- monoclinic ordered Sn0.2Ge0.8Se (space group C2/m, monoclinic): rVV10 (remark: doubtful: it includes the strain energy of another functional's geometry) energy of formation -0.29 eV/atom
- Zn5CdSiO8 (space group Immm): r2SCAN meta-GGA energy of formation -1.75 eV/atom
- rhombohedral PdPbF6 (space group R-3m, rhombohedral): DFT (PBEsol) energy of formation -1.74 eV/atom
- orthorhombic PbAu2GeO4 (space group I222, orthorhombic): r2SCAN meta-GGA energy of formation -0.84 eV/atom
- SrPbO3 (space group Imma): BLYP (remark: doubtful: it includes the strain energy of another functional's geometry) energy of formation -1.83 eV/atom; vs experiment: SrPbO3 (Pnma): formation enthalpy -949.4 kJ/mol (powder, 298.15 K, isoperibol solution calorimetry in 6M HCl)
- orthorhombic Ag2SbGaSe4 (space group Ama2, orthorhombic): DFT (PBEsol) (remark: doubtful: it relaxed to a cell whose proportions differ from the given one's by over 8%) energy of formation -0.17 eV/atom
- hexagonal SbSeCl (space group P63mc, hexagonal): MS1 (remark: doubtful: it includes the strain energy of another functional's geometry) energy of formation -0.48 eV/atom
- rhombohedral Sb2S2Se (space group R-3m, rhombohedral): r2SCAN+D3(BJ) energy of formation -0.27 eV/atom